Simulation summary

tetragonal Ag2 Be1 Si1 Te4 (space group I-4, No. 82), temperature: 300 by Boltzmann equation in PBEsol → average lattice thermal conductivity at 300 K from the Boltzmann transport equation (PBEsol) 2.16 W/(m K), smallest principal value of the PBEsol BTE lattice thermal conductivity tensor at 300 K 1.90 W/(m K), ratio of highest to lowest directional lattice thermal conductivity at 300 K from the Boltzmann transport equation with PBEsol 1.21, average fractional linewidth Γ/ω at T = 300 K from the phonon BTE with PBEsol force constants 2.02 %, relative contribution of phonon coherences to the lattice thermal conductivity at 300 K (BTE, PBEsol) 3.40 %
ZrCuSiAs-type LaMnAsO (space group P4/nmm) by r²SCAN → elastic shear modulus 43 GPa, Young's modulus 108 GPa
tetragonal Hf1 N4 Sc4 (space group I4/m, No. 87) by r²SCAN → elastic shear modulus 127 GPa, Young's modulus 308 GPa
tetragonal Al1 Ga1 Sb2 (space group I-42d, No. 122), temperature: 300 by r2SCAN+rVV10 → lattice thermal conductivity along the most conductive direction at 300 K (BTE, r2SCAN) 43.12 W/(m K), average lattice thermal conductivity κL at 300 K without isotope scattering (Boltzmann transport equation, r2SCAN) 43.00 W/(m K), relative weight of four-phonon processes in the scattering of heat-conducting phonons at 300 K (r2SCAN Boltzmann transport) 18.6 %, phonon MFP at 50% of cumulative κL at 300 K from the Boltzmann transport equation with r2SCAN 1279.1 nm, κL along a at 300 K (BTE, r2SCAN) 43.12 W/(m K), κL along b at 300 K (r2SCAN, phonon BTE) 43.12 W/(m K)
orthorhombic Ge2 H1 N3(110) surface (space group Cmc21, No. 36) by r²SCAN → E_vac − E_VBM 6.51 eV
tetragonal Hf2 O6 Ti1 (space group P42/mnm, No. 136) by r²SCAN → volume 11.8 Å³/atom
Hg2SiF5 (space group P21/m) by r2SCAN+rVV10 → plasma energy along the b direction 5.94 eV, plasma frequency ωp along c 0.22 eV, ωp (maximum over directions) 5.94 eV
rhombohedral Cd4 Na1 P3(0001) surface (space group R-3m, No. 166) by r2SCAN+rVV10 → E_vac − E_VBM 2.63 eV
orthorhombic B2 Bi2 O7 Zn1 (space group Pba2, No. 32) by r²SCAN → maximum thickness-mode coupling k_t² for longitudinal bulk acoustic waves 1.6 %, d33,max 4.6 pC/N, piezoelectric coefficient e33 along the direction of its maximum 0.63 C/m², max. clamped-film piezoelectric constant e31,f 0.43 C/m², maximum longitudinal piezoelectric voltage coefficient 32.6 mV m/N, maximum energy harvesting figure of merit e31,f²/ε 1.5 GPa
Sr3MoN4 (space group C2/c) by r²SCAN → bulk elastic modulus 74 GPa
monoclinic As4 S3 Y8 (space group C2/m, No. 12) by r²SCAN → unscreened plasma frequency ωp from the r²SCAN functional 3.07 eV, electrical resistivity of a square nanowire 8 nm wide at 300 K (r2SCAN) 72.9 μΩ cm, phonon contribution to the resistivity at 77 K (Ziman formula, r2SCAN meta-GGA) 6.75 μΩ cm, τ_Drude (300 K, r2SCAN) 11.0 fs, temperature coefficient of the phonon-limited resistivity at 300 K in r2SCAN 0.368 % per K, resistivity ratio of the least conductive to the most conductive direction at the r2SCAN level 1.09
monoclinic Hf5 N3 Zr1 (space group C2/m, No. 12) by r²SCAN → heat of formation -1.35 eV atom⁻¹
orthorhombic Ba2 Cd1 S3 (space group Pnma, No. 62) by r²SCAN → volume 28.4 Å³/atom [expt.: volume = 27.77 Å³/atom (diffraction)]
rhombohedral Cr1 O6 Sc3 (space group R-3, No. 148) by r²SCAN (remark: the magnetic order is undecided) → highest magnetic moment on any atom 2.43 μB, magnetization 0.00 T, energetic preference for ferromagnetism over the lowest-lying alternative ordering -1 meV per magnetic atom
hexagonal S3 Tb4 Te1(10-16) surface (space group P63/mmc, No. 194) by r2SCAN+rVV10 → surface formation energy 1.09 J m⁻²
rhombohedral Al1 Cd1 S1 Sb1 (space group R3m, No. 160) by AMSET without the carriers' screening of phonons (r2SCAN's bands fitted to HSE06's, with spin-orbit coupling) → electron mobility at 900 K (AMSET) 72 cm²/(V s), maximum n-type power factor at 900 K (AMSET) 7.3 μW/(cm K²), AMSET-predicted Seebeck coefficient α at 900 K for 10¹⁹ cm⁻³ electron doping -242 uV/K, peak dimensionless figure of merit for electron carriers at 900 K with an assumed phonon thermal conductivity κph 0.47, AMSET-calculated n-type mobility at 900 K along the axis with the second-highest mobility 64 cm²/(V s), Fröhlich scattering rate for electrons in the pristine material at 900 K 104.5 per ps